Computed values

According to HSE06+D3(BJ), rhombohedral arsenic(III) telluride has a calculated max. energy gap near E$_{F}$ of 0.522 eV and a calculated gap between the highest occupied and lowest unoccupied levels of 0.522 eV. When As2Te3 (amorphous) is measured, the optical gap is 0.83 eV (298 K, from (αħω)^1/2 extrapolation).
According to DD-RSH-CAM, a neutral H vacancy in Ca2AsH (Cmcm) (32-atom cell) has a calculated max. energy gap near E$_{F}$ of 0.964 eV, a calculated gap between the highest occupied and lowest unoccupied levels of 0.964 eV, a total spin magnetic moment of the cell of 1 μ_B and a maximum local spin moment of 0.033 μ_B.
At the HSE06 level, a substitutional N impurity at the O site (site 3 of 3) in Na$_{3}$InP$_{2}$O$_{8}$ (C2/m, No. 12) (1 out of 24) shows a calculated max. energy gap near E$_{F}$ of 2.803 eV, a calculated gap between the highest occupied and lowest unoccupied levels of 2.803 eV, a total spin magnetic moment of the cell of 1 μ_B and a maximum local spin moment of 0.571 μ_B.
At the PBEsol level, B$_{2}$PAs (Cm, No. 8) (biaxially strained by +1.2% in the (10-10) plane ({211} in cubic notation)) shows a calculated max. energy gap near E$_{F}$ of 0.805 eV and a calculated gap between the highest occupied and lowest unoccupied levels of 0.805 eV.
According to PBEsol+D3(BJ), a neutral Ge monovacancy (site 1 of 2) in 4H-germanium carbide (P6$_{3}$mc, No. 186) (32-atom host supercell) (remark: doubtful: the moment doesn't fit the electron count, so bands are partly filled on this k-mesh) has a calculated max. energy gap near E$_{F}$ of 1.014 eV and a calculated gap between the highest occupied and lowest unoccupied levels of 0.000 eV.
At the HSE06+D3(BJ) level, BiSb$_{5}$Te$_{9}$ (P3m1, No. 156) shows a calculated max. energy gap near E$_{F}$ of 0.500 eV and a calculated gap between the highest occupied and lowest unoccupied levels of 0.500 eV.
According to HSE06, a substitutional S impurity at the O site (3-fold site) in C4A3 (Ca$_{4}$Al$_{6}$O$_{13}$) (I-43m, No. 217) (1 out of 26) has a calculated max. energy gap near E$_{F}$ of 4.864 eV and a calculated gap between the highest occupied and lowest unoccupied levels of 4.864 eV.
According to HSE12, a substitutional O impurity at the Cl site (6-fold site) in ordered TlCl$_{0.6}$Br$_{0.4}$ (C2/m, No. 12) (x_O = 11.1%) (remark: doubtful: this method may have relaxed the cell to another structure than the given one) has a calculated max. energy gap near E$_{F}$ of 1.809 eV, a calculated gap between the highest occupied and lowest unoccupied levels of 1.809 eV and a maximum local spin moment of 0.624 μ_B.
According to GW (G0W0@r2SCAN), a substitutional Sn impurity at the Sb site in ordered AlP$_{0.5}$Sb$_{0.5}$ (I-42d, No. 122) (1 out of 16) has a calculated max. energy gap near E$_{F}$ of 0.932 eV.
According to HSE06, a substitutional Ba impurity at the Cs site in CsRbZn$_{2}$P$_{2}$ (P-3m1, No. 164) (1 out of 4) has a calculated max. energy gap near E$_{F}$ of 0.900 eV and a calculated gap between the highest occupied and lowest unoccupied levels of 0.000 eV.
According to HSE06, an isolated sheet of MoSSe has a calculated max. energy gap near E$_{F}$ of 2.056 eV and a calculated gap between the highest occupied and lowest unoccupied levels of 2.056 eV.
According to r2SCAN, a neutral Y vacancy (site 1 of 3) in Y2Se3 (C2/m) (30-atom cell) has a calculated max. energy gap near E$_{F}$ of 1.829 eV and a calculated gap between the highest occupied and lowest unoccupied levels of 0.000 eV.
At the HSE06 level, a neutral O monovacancy (next to 3 Mg and 3 V) in Mg$_{2}$VO$_{3}$ (C2/m, No. 12) (48-atom host supercell) shows a calculated max. energy gap near E$_{F}$ of 2.844 eV, a calculated gap between the highest occupied and lowest unoccupied levels of 2.844 eV, a total spin magnetic moment of the cell of 0.000 μ_B and a maximum local spin moment of 2.317 μ_B.
At the r2SCANh level, a neutral Al antisite on the Ga site (site 3 of 4) in Ga$_{2}$AlN$_{3}$ (Pm, No. 6) (24-atom host supercell) shows a calculated max. energy gap near E$_{F}$ of 3.794 eV and a calculated gap between the highest occupied and lowest unoccupied levels of 3.794 eV. When Ga2AlN3 (alloy, P63mc) is measured, the band gap is 4.09 eV (film, photoluminescence peak).
According to HSE12, a substitutional Fe impurity at the Ru site in LaRuSbO$_{6}$ (P312, No. 149) (1 out of 6) has a calculated max. energy gap near E$_{F}$ of 1.005 eV, a calculated gap between the highest occupied and lowest unoccupied levels of 0.000 eV, a total spin magnetic moment of the cell of 16 μ_B and a maximum local spin moment of 4.239 μ_B.
According to r2SCAN0, a substitutional Ti impurity at the Hf site in HfSe (I4$_{1}$md, No. 109) (1 out of 18) (remark: doubtful: the k-points may have missed a band edge, or a crossing of bands) has a calculated max. energy gap near E$_{F}$ of 0.841 eV and a calculated gap between the highest occupied and lowest unoccupied levels of 0.841 eV.
At the LDA level, germanium(IV) sulfide (GeS$_{2}$) (P4$_{2}$/nmc, No. 137) shows a calculated max. energy gap near E$_{F}$ of 0.952 eV and a calculated gap between the highest occupied and lowest unoccupied levels of 0.952 eV. In experiments on GeS2 (amorphous), the optical gap is 3.07 eV (298 K, Tauc gap).
According to HSE06, Sc3In2GaN6 (Amm2) has a calculated max. energy gap near E$_{F}$ of 2.007 eV and a calculated gap between the highest occupied and lowest unoccupied levels of 2.007 eV.
According to AM05, Pb3CdS2Se2 (R3m) has a calculated max. energy gap near E$_{F}$ of 0.548 eV and a calculated gap between the highest occupied and lowest unoccupied levels of 0.548 eV.
According to GW (G0W0@PBE), a neutral O monovacancy (site 4 of 5) in Cs$_{2}$Se$_{2}$O$_{5}$ (P1, No. 1) (27-atom host supercell) has a calculated max. energy gap near E$_{F}$ of 4.555 eV and a calculated gap between the highest occupied and lowest unoccupied levels of 4.555 eV.
According to TASK, a neutral Ar interstitial in SiO2 (Cmc21) (24-atom cell) has a calculated max. energy gap near E$_{F}$ of 8.713 eV and a calculated gap between the highest occupied and lowest unoccupied levels of 8.713 eV. Experimentally, undoped SiO2 (quartz, P3121) has a band gap of 9.0 eV (approximate).
At the LDA level, sodium orthothioborate (Na$_{3}$BS$_{3}$) (C2/c, No. 15) shows a calculated max. energy gap near E$_{F}$ of 2.428 eV and a calculated gap between the highest occupied and lowest unoccupied levels of 2.428 eV.
At the PBEsol level, a substitutional Fe impurity at the Tc site in LiCa$_{2}$TcH$_{6}$ (Fm-3m, No. 225) (1 out of 4) shows a calculated max. energy gap near E$_{F}$ of 1.069 eV and a calculated gap between the highest occupied and lowest unoccupied levels of 0.000 eV.
According to evGW0@r2SCAN, zirconium(IV) molybdate (ZrMo$_{2}$O$_{8}$) (P-3m1, No. 164) has a calculated max. energy gap near E$_{F}$ of 5.450 eV and a calculated gap between the highest occupied and lowest unoccupied levels of 5.450 eV.
At the rVV10 level, Sb$_{2}$Se$_{2}$Te (R3m, No. 160) shows a calculated max. energy gap near E$_{F}$ of 0.282 eV and a calculated gap between the highest occupied and lowest unoccupied levels of 0.282 eV.
At the r2SCAN level, Ba substituting for K (site 1 of 2) in RbK2BiI6 (R3) (1 in 8) shows a calculated max. energy gap near E$_{F}$ of 2.974 eV and a calculated gap between the highest occupied and lowest unoccupied levels of 0.000 eV.
According to r2SCAN, a substitutional Se impurity at the O site in scheelite lutetium vanadate (x_Se = 3.12%) has a calculated max. energy gap near E$_{F}$ of 1.464 eV and a calculated gap between the highest occupied and lowest unoccupied levels of 1.464 eV. In the lab, undoped LuVO4 (I41/amd) shows a band gap of 3.79 eV (normal-incidence reflectance maximum).
According to vdW-DF, a substitutional Na impurity at the Ca site in rutile-type calcium dichloride (1 out of 8) (remark: doubtful: the cells may differ in a second way, such as a distortion that only some of them made, so their differences needn't come from the stated change) has a calculated max. energy gap near E$_{F}$ of 5.542 eV. When undoped CaCl2 (Pnnm) is measured, the band gap is 10.5 eV (single crystal, XPS and quantum yield).
According to optB88-vdW, Cd$_{4}$Al$_{15}$GeAs$_{16}$S$_{4}$ (R3m, No. 160) (remark: doubtful: the moment doesn't fit the electron count, so bands are partly filled on this k-mesh) has a calculated max. energy gap near E$_{F}$ of 0.698 eV and a calculated gap between the highest occupied and lowest unoccupied levels of 0.000 eV.
At the PBEsol+D3(BJ) level, a neutral O interstitial in Rb2HgC4N4 (I41/amd) (44-atom cell) shows a calculated max. energy gap near E$_{F}$ of 4.395 eV and a calculated gap between the highest occupied and lowest unoccupied levels of 0.663 eV.
At the HSE06 level, a neutral F monovacancy in potassium hexafluoroosmate(V) (KOsF$_{6}$) (R-3, No. 148) (24-atom host supercell) shows a calculated max. energy gap near E$_{F}$ of 1.693 eV, a calculated gap between the highest occupied and lowest unoccupied levels of 1.693 eV, a total spin magnetic moment of the cell of 8 μ_B and a maximum local spin moment of 1.478 μ_B.
At the HSE06 level, Li$_{4}$NpO$_{5}$ (I4/m, No. 87) (remark: doubtful) shows a calculated max. energy gap near E$_{F}$ of 3.925 eV.